First-principles data

Cs5In(P2Se6)2 (P4_2/m) was studied in r²SCAN+rVV10, where its average volume per atom equals 33 Å³/atom. SrAlAs (Pnma) was studied in r²SCAN+rVV10, where its average volume per atom equals 26 Å³/atom. NbPdGa (P6_3/mmc) was studied in DFT (r2SCAN), where its average volume per atom equals 16 Å³/atom. Sb3Se4 (C2/m) was studied in r²SCAN+rVV10, where its average volume per atom equals 28 Å³/atom. DyMn6Ge6 (P6/mmm) was studied in DFT (r2SCAN), where its average volume per atom equals 15 Å³/atom. Experiment gives it a volume of 14.73 Å³/atom (diffraction). Within r²SCAN+rVV10, Ba6Ag2Ga (Fmmm) is found to have an average volume per atom of 43 Å³/atom. CuAuBe4 (F-43m) was studied in DFT (r2SCAN), where its average volume per atom equals 10 Å³/atom. Within DFT (r2SCAN), MnFeIrGe (Pmn2_1) is found to have an average volume per atom of 13 Å³/atom.